| Crystal | Space group | Case | measured | Method | Volume [Å³ per atom] |
|---|---|---|---|---|---|
| WTi3CN3 | P3m1, no. 156 | +0.5% uniaxial deformation along [11-20] | - | CHGNet 0.3.0 (machine-learned potential) | 10.1 |
| Na2TaNbO6 | R3, no. 146 | - | - | MACE-MPA-0+D3(BJ) (machine-learned potential) | 13.0 |
| Zn2HfSiO6 | R3, no. 146 | - | - | DFT-PBEsol | 9.9 |
| hcp Sc | P63/mmc, no. 194 | - | volume = 24.97 Å³/atom (diffraction) | DFT-PBE | 24.7 |
| NbWCN | P3m1, no. 156 | +1.2% (0001) biaxial strain | - | DFT-PBE | 11.1 |
| hexagonal-diamond Ge | P63/mmc | +3.6% biaxial strain in the (10-10) plane | unstrained Ge (Fd-3m): volume = 22.64 Å³/atom (298 K, diffraction) | Tersoff (force field) | 23.9 |
| Ta3Nb2C5 | C2/m | - | - | DFT (r2SCAN) | 11.2 |
| VMoSe5 | I4mm, no. 107 | - | - | PET-OMAD-S (machine-learned potential) | 34.4 |
| TaCr3VN5 | Cm, no. 8 | +2.4% uniaxial deformation along [010] | - | SCAN | 8.8 |
| HfSi2O6 | C222, no. 21 | - | - | DFT-PBE | 17.3 |
| Cs6CuAgO2 | P-6m2 | -1% biaxial strain in the (0001) plane | - | PET-OMat-S (machine-learned potential) | 41.9 |
| ordered In0.5Ga1.5O3 | Cm, no. 8 | +4.5% (010) biaxial strain | - | GFN1-xTB (tight binding) | 12.7 |
| RbAlSiO4 | P63, no. 173 | -1.5% uniaxial deformation along [11-20] | - | DFT-PBE | 15.5 |
| PtPdGeSi | Pmn21, no. 31 | -1% uniaxial deformation along [001] | - | PET-OMat-S (machine-learned potential) | 15.9 |
| LiMoPO5 | Pnma | - | - | DFT (LDA) | 10.8 |
| CdZn2O3 | P3m1 | - | - | DFT-PBE | 13.7 |
| ordered Pt2Si0.25Ge0.75 | P-6m2, no. 187 | at 2.5 GPa | - | CHGNet 0.3.0 (machine-learned potential) | 15.6 |
| Sr2NbTiO6 | I4/m, no. 87 | - | - | SevenNet-l3i5 (machine-learned potential) | 12.9 |
| PbH2GeO4 | I-42d, no. 122 | at 6 GPa | - | DFT (r2SCAN) | 11.0 |
| Tl3SbS3 | R3m, no. 160 | +1.5% uniaxial deformation along [11-20] | - | DFT-PBEsol | 26.9 |
| CaMnSnO4 | Imma, no. 74 | - | - | MACE-MPA-0 (machine-learned potential) | 14.3 |
| RhPt | R-3m, no. 166 | - | - | PET-OMAD-S (machine-learned potential) | 14.2 |
| Cr4AlS8 | F-43m, no. 216 | - | - | DFT-PBEsol | 15.4 |
| SrSnO3 | P4/mbm, no. 127 | - | SrSnO3 (Pnma): volume = 13.13 Å³/atom (diffraction) | vdW-DF-cx | 13.6 |